| Formula | Symmetry | Case | Theory | Result | observed |
|---|---|---|---|---|---|
| platinum (Pt) | - | (111) biaxial strain, ε = -1.2% | DFT (LDA) | lattice constant a 3.890 Å; density 22.02 g/cm³; mean distance to the nearest neighbour 2.726 Å; shortest distance from Pt to its first shell of neighbours 2.726 Å; longest distance from Pt to its first shell of neighbours 2.776 Å; strain normal to the (111) plane 1.490 % | unstrained Pt (cubic, Fm-3m): a = 3.92 Å, density 21450 kg/m³ (293 K) |
| monoclinic CoAgAlAs | #6 | (001) biaxial strain, ε = -2.25% | DFT-PBE | lattice constant a 6.479 Å; lattice constant b 2.923 Å; lattice constant c 6.782 Å; density 7.288 g/cm³; mean distance to the nearest neighbour 2.444 Å; shortest distance from Ag to its first shell of neighbours 2.632 Å | - |
| rhombohedral AgNiAsBr | #160 | - | DFT-PBE | lattice constant a 3.579 Å; lattice constant c 21.95 Å; density 6.575 g/cm³; mean distance to the nearest neighbour 2.530 Å; shortest distance from Ni to its first shell of neighbours 2.409 Å; longest distance from Ni to its first shell of neighbours 2.591 Å | - |
| cubic gallium sesquioxide (Ga2O3) | #206 | external pressure of 5 GPa | DFT-PBE | lattice constant a 9.333 Å; density 6.126 g/cm³; mean distance to the nearest neighbour 1.952 Å; shortest distance from O to its first shell of neighbours 1.946 Å; longest distance from O to its first shell of neighbours 2.055 Å; change in volume -2.591 % | Ga2O3 (Ia-3): a = 9.255 Å (film, X-ray diffraction); Ga2O3 (α, corundum, R-3c) at ambient pressure: density 6.4666 g/cm³ |
| LaScS3 | R3m | at 4.5 GPa | DFT-PBE | lattice constant a 6.702 Å; lattice constant c 8.903 Å; density 4.028 g/cm³; mean distance to the nearest neighbour 2.510 Å; mean distance from the Sc site to its 6 nearest neighbours 2.440 Å | - |
| HfGeSi2O8 | Imm2 | at 5 GPa | DFT-PBEsol | lattice constant a 6.118 Å; lattice constant b 6.342 Å; lattice constant c 5.786 Å; density 6.439 g/cm³; mean distance to the nearest neighbour 1.804 Å; shortest distance from Hf to its first shell of neighbours 2.006 Å | - |
| monoclinic HgZn5Se6 | #6 | (001) biaxial strain, ε = +1% | DFT-r2SCAN | lattice constant a 7.118 Å; lattice constant b 4.099 Å; lattice constant c 9.908 Å; density 5.752 g/cm³; mean distance to the nearest neighbour 2.471 Å; shortest distance from Hg to its first shell of neighbours 2.635 Å | - |
| Mn2PBr | R3m | - | rev-vdW-DF2 | lattice constant a 3.472 Å; lattice constant c 22.26 Å; density 4.731 g/cm³; mean distance to the nearest neighbour 2.373 Å; shortest distance from P to its first shell of neighbours 2.202 Å; longest distance from P to its first shell of neighbours 2.202 Å | - |